When C30H22N4O8 (P-1, no. 2) is calculated with r2SCAN+rVV10, the first-order pressure coefficient of the electronic gap is 85.7 meV/GPa, the theoretical bandgap volume deformation potential αV is -1.42 eV, the theoretical logarithmic volume derivative of the minimum direct bandgap is -1.59 eV and the bulk modulus is 16.6 GPa.
When ZnAu2F12 (C2/c, no. 15) is calculated with r2SCAN, the first-order pressure coefficient of the electronic gap is 10.5 meV/GPa, the theoretical bandgap volume deformation potential αV is -0.31 eV, the theoretical logarithmic volume derivative of the minimum direct bandgap is -0.31 eV and the bulk modulus is 29.2 GPa.
We ran r2SCAN on Ag6Zn3F14 (P3, no. 143) and found that its first-order pressure coefficient of the electronic gap is -1.9 meV/GPa, its theoretical bandgap volume deformation potential αV is 0.12 eV, its theoretical logarithmic volume derivative of the minimum direct bandgap is -0.21 eV, its normalized volume derivative of the magnetic moment, (V/M)(dM/dV) is 0.28 and its bulk modulus is 63.5 GPa.
When CeHS (P6_3/mmc, no. 194) is calculated with r2SCAN, the first-order pressure coefficient of the electronic gap is -62.9 meV/GPa, the theoretical bandgap volume deformation potential αV is 5.12 eV, the theoretical logarithmic volume derivative of the minimum direct bandgap is 5.11 eV, the normalized volume derivative of the magnetic moment, (V/M)(dM/dV) is 0.10 and the bulk modulus is 81.4 GPa.
When SrBiCr2O6 (P1) is calculated with r2SCAN+U, the first-order pressure coefficient of the electronic gap is -21.0 meV/GPa, the theoretical bandgap volume deformation potential αV is 2.97 eV, the theoretical logarithmic volume derivative of the minimum direct bandgap is 1.92 eV, the normalized volume derivative of the magnetic moment, (V/M)(dM/dV) is 0.33 and the bulk modulus is 141 GPa.
When SrCuMg(PO4)2 (P-1, no. 2) is calculated with r2SCAN, the first-order pressure coefficient of the electronic gap is 3.8 meV/GPa, the theoretical bandgap volume deformation potential αV is -0.35 eV, the theoretical logarithmic volume derivative of the minimum direct bandgap is -0.35 eV, the normalized volume derivative of the magnetic moment, (V/M)(dM/dV) is 0.01 and the bulk modulus is 92.9 GPa.
When Cu2CoF9 (C2/m, no. 12) is calculated with r2SCAN+U, the first-order pressure coefficient of the electronic gap is 21.0 meV/GPa, the theoretical bandgap volume deformation potential αV is -2.42 eV, the theoretical logarithmic volume derivative of the minimum direct bandgap is -2.34 eV, the normalized volume derivative of the magnetic moment, (V/M)(dM/dV) is 0.06 and the bulk modulus is 115 GPa.
We ran r2SCAN on YAlO3 (Cmcm, no. 63) and found that its first-order pressure coefficient of the electronic gap is 10.9 meV/GPa, its theoretical bandgap volume deformation potential αV is -1.27 eV, its theoretical logarithmic volume derivative of the minimum direct bandgap is -1.27 eV and its bulk modulus is 117 GPa. When YAlO3 (Pnma) is measured, the bulk modulus is 204 GPa (room-temperature measured value quoted from Poirier).
When LaAsS3 (P2_1/m, no. 11) is calculated with r2SCAN, the first-order pressure coefficient of the electronic gap is 11.0 meV/GPa, the theoretical bandgap volume deformation potential αV is -0.58 eV, the theoretical logarithmic volume derivative of the minimum direct bandgap is -0.58 eV and the bulk modulus is 53.0 GPa.
We ran r2SCAN+rVV10 on Ba2HfSe4 (P21/m) and found that its first-order pressure coefficient of the electronic gap is -76.9 meV/GPa, its theoretical bandgap volume deformation potential αV is 2.22 eV, its theoretical logarithmic volume derivative of the minimum direct bandgap is 2.22 eV and its bulk modulus is 28.9 GPa.
We ran r2SCAN on Ba2Pt7O18 (P-1, no. 2) and found that its first-order pressure coefficient of the electronic gap is -1.5 meV/GPa, its theoretical bandgap volume deformation potential αV is 0.20 eV, its theoretical logarithmic volume derivative of the minimum direct bandgap is 0.14 eV, its normalized volume derivative of the magnetic moment, (V/M)(dM/dV) is 0.55 and its bulk modulus is 138 GPa.
We ran r2SCAN on Cu2Ga2SeS3 (C2, no. 5) and found that its first-order pressure coefficient of the electronic gap is 63.3 meV/GPa, its theoretical bandgap volume deformation potential αV is -5.15 eV, its theoretical logarithmic volume derivative of the minimum direct bandgap is -5.15 eV and its bulk modulus is 81.4 GPa.
We ran r2SCAN+rVV10 on Cs2TeO3 (P321, no. 150) and found that its first-order pressure coefficient of the electronic gap is -21.2 meV/GPa, its theoretical bandgap volume deformation potential αV is 0.50 eV, its theoretical logarithmic volume derivative of the minimum direct bandgap is 0.33 eV and its bulk modulus is 23.7 GPa.
We ran r2SCAN on Na5AgGe2S7 (C2/c, no. 15) and found that its first-order pressure coefficient of the electronic gap is 40.1 meV/GPa, its theoretical bandgap volume deformation potential αV is -1.18 eV, its theoretical logarithmic volume derivative of the minimum direct bandgap is -1.51 eV and its bulk modulus is 29.3 GPa.
When Mg2VN3 (Cmc2_1, no. 36) is calculated with r2SCAN, the first-order pressure coefficient of the electronic gap is -0.9 meV/GPa, the theoretical bandgap volume deformation potential αV is 0.12 eV, the theoretical logarithmic volume derivative of the minimum direct bandgap is -1.12 eV and the bulk modulus is 129 GPa.
We ran r2SCAN+rVV10 on Ba2InSbTe5 (Cmc21) and found that its first-order pressure coefficient of the electronic gap is 5.5 meV/GPa, its theoretical bandgap volume deformation potential αV is -0.18 eV, its theoretical logarithmic volume derivative of the minimum direct bandgap is -0.17 eV and its bulk modulus is 33.0 GPa.
When InSbF6 (C2/m, no. 12) is calculated with r2SCAN, the first-order pressure coefficient of the electronic gap is 83.6 meV/GPa, the theoretical bandgap volume deformation potential αV is -1.22 eV, the theoretical logarithmic volume derivative of the minimum direct bandgap is -0.38 eV and the bulk modulus is 14.5 GPa.
We ran r2SCAN+rVV10 on Rb4TlCl5 (I4/m, no. 87) and found that its first-order pressure coefficient of the electronic gap is -44.7 meV/GPa, its theoretical bandgap volume deformation potential αV is 0.88 eV, its theoretical logarithmic volume derivative of the minimum direct bandgap is 0.85 eV and its bulk modulus is 19.8 GPa.
We ran r2SCAN+rVV10 on Ge4Se3S (P-1) and found that its first-order pressure coefficient of the electronic gap is -58.5 meV/GPa, its theoretical bandgap volume deformation potential αV is 1.51 eV, its theoretical logarithmic volume derivative of the minimum direct bandgap is 1.51 eV and its bulk modulus is 25.9 GPa.
When K2(HF)4(HF2)F (P2_1/c, no. 14) is calculated with r2SCAN, the first-order pressure coefficient of the electronic gap is 177 meV/GPa, the theoretical bandgap volume deformation potential αV is -3.60 eV, the theoretical logarithmic volume derivative of the minimum direct bandgap is -3.65 eV and the bulk modulus is 20.4 GPa.
When Ca2Cu(PO4)2 (P-1, no. 2) is calculated with r2SCAN, the first-order pressure coefficient of the electronic gap is 10.6 meV/GPa, the theoretical bandgap volume deformation potential αV is -0.67 eV, the theoretical logarithmic volume derivative of the minimum direct bandgap is 1.52 eV, the normalized volume derivative of the magnetic moment, (V/M)(dM/dV) is 0.08 and the bulk modulus is 62.6 GPa.
When Sr2MnMoN4 (Pmmn, no. 59) is calculated with r2SCAN, the first-order pressure coefficient of the electronic gap is -33.3 meV/GPa, the theoretical bandgap volume deformation potential αV is 3.26 eV, the theoretical logarithmic volume derivative of the minimum direct bandgap is 4.10 eV, the normalized volume derivative of the magnetic moment, (V/M)(dM/dV) is 0.23 and the bulk modulus is 97.9 GPa.
When MnNbO3 (P-1, no. 2) is calculated with r2SCAN+U, the first-order pressure coefficient of the electronic gap is -9.9 meV/GPa, the theoretical bandgap volume deformation potential αV is 1.57 eV, the theoretical logarithmic volume derivative of the minimum direct bandgap is 1.74 eV, the normalized volume derivative of the magnetic moment, (V/M)(dM/dV) is 0.11 and the bulk modulus is 159 GPa.
We ran r2SCAN on PbTiO3 (R-3c, no. 167) and found that its first-order pressure coefficient of the electronic gap is -9.0 meV/GPa, its theoretical bandgap volume deformation potential αV is 1.73 eV, its theoretical logarithmic volume derivative of the minimum direct bandgap is 1.81 eV and its bulk modulus is 192 GPa. In the lab, PbTiO3 (tetragonal perovskite, P4mm) shows a bulk modulus of 88 GPa (single crystal, Brillouin light scattering).